## HfNb2Au (P4/mmm)
HSE06 results
calculated energy gap: 0.00 eV

## zincblende beryllium telluride
LDA results
average high-frequency dielectric constant: 7.581
n_avg (long-wavelength limit, mean over directions): 2.753
refractive index difference ne − no: 0.000
lab value: electronic permittivity 6.9, refractive index 2.65 (at 589 nm)

## Au4Mg2SeS7 (P1, no. 1)
PET-OMat-S (machine-learned potential) results
transverse sound velocity vt of the polycrystalline aggregate: 1.952 km s⁻¹
Debye temperature from elastic wave velocities: 238.6 K

## tungstenite (tungsten disulfide) (P63/mmc, no. 194), +2.25% [11-20]/[0001] shear strain
MACE-MPA-0+D3(BJ) (machine-learned potential) results
E_strained − E_unstrained: 0.443 meV atom⁻¹
τ_shear: 0.366 GPa

## chalcopyrite silver gallium sulfide, under biaxial strain of +3% in the (110) plane
DD-r2SCANH results
calculated energy gap: 2.46 eV
lab value: unstrained AgGaS2 (chalcopyrite, I-42d): band gap 2.6 eV (direct, approximate)

## RuCuTi2 (Fm-3m), on the lattice of RuCuAl2
MS-B86bl results
electronic DOS in a window of about ±0.2 eV centered on the Fermi energy: 0.672 states/eV per atom
average vF: 3.644 10⁵ m/s

## FeLiF6 (R-3, no. 148)
PBEsol results
hole effective mass (harmonic mean over directions): 4.482 m_e
Voigt–Reuss–Hill shear modulus: 14.83 GPa
polycrystalline Young's modulus (Hill): 33.76 GPa
second-order elastic constant C11: 29.68 GPa
second-order elastic constant C12: -1.17 GPa
second-order elastic constant C13: 12.05 GPa

## GaPtBa (P63/mmc, no. 194)
SevenNet-l3i5 (machine-learned potential) results
compression modulus: 51 GPa

## ZrTaC (P21/m)
optB88-vdW results
electronic DOS in a window of about ±0.2 eV centered on the Fermi energy: 0.781 states/eV per atom

## TaFeSe3 (P21/m, no. 11)
MS-B86bl results
remark: not the ground state; doubtful: it includes the strain energy of another functional's geometry
enthalpy of formation: -0.53 eV per atom

## In5Sb3Se3 (Pmm2, no. 25)
r2SCAN+SOC results
enthalpy of formation: -0.41 eV per atom

## ordered PbSe0.8Te0.2 (C2/m, no. 12), uniaxial strain ε = +0.75% along [001]
HSE06 results
remark: without LO-TO splitting
highest Γ-point phonon frequency: 134 cm⁻¹

## AlZr3C (Pm-3m, no. 221)
SCAN+rVV10 results
enthalpy of formation: -0.61 eV per atom

## chalcopyrite magnesium silicon arsenide (I-42d, no. 122)
PBEsol results
compression modulus: 63 GPa

## ordered Cd0.4Hg0.6Se (R3m, no. 160)
PBEsol results
remark: doubtful: two programs disagree under PBEsol
c-axis lattice thermal conductivity at 300 K: 1.024 W m⁻¹ K⁻¹

## CuCdY (I4mm, no. 107), in the unit cell of YAgCu
PBEsol results
calculated energy gap: 0.00 eV

## SnPbCl4 (P-1)
SevenNet-l3i5 (machine-learned potential) results
transverse sound velocity vt of the polycrystalline aggregate: 1.184 km s⁻¹
Debye temperature from elastic wave velocities: 124.5 K

## In3Ta (I4/mmm, no. 139)
PBEsol results
electronic DOS in a window of about ±0.2 eV centered on the Fermi energy: 0.326 states/eV per atom
average vF: 3.416 10⁵ m/s
Voigt–Reuss–Hill shear modulus: 52.20 GPa
polycrystalline Young's modulus (Hill): 134.5 GPa
second-order elastic constant C11: 161.4 GPa
second-order elastic constant C12: 100.8 GPa

## CdHg3Zn4S8 (P3m1)
PBEsol results
Debye temperature from elastic wave velocities: 235.5 K

## Ti2InSb3 (P-4m2)
r2SCAN results
enthalpy of formation: -0.30 eV per atom

## 2H-tantalum disulfide (P63/mmc, no. 194), (0001) biaxial strain, ε∥ = +3%, ε⊥ = 0
HSEsol results
electronic DOS in a window of about ±0.2 eV centered on the Fermi energy: 0.696 states/eV per atom

## AlGaSc2N4 (P4/mmm, no. 123), under 3 GPa pressure
r2SCAN results
remark: without LO-TO splitting
highest Γ-point phonon frequency: 764 cm⁻¹

## HfW2Si2C5 (P3m1, no. 156)
r2SCAN results
calculated energy gap: 0.00 eV

## Pb2GeSiTe8 (C2/m)
MACE-MPA-0 (machine-learned potential) results
cell volume per atom: 34.6 Å³ per atom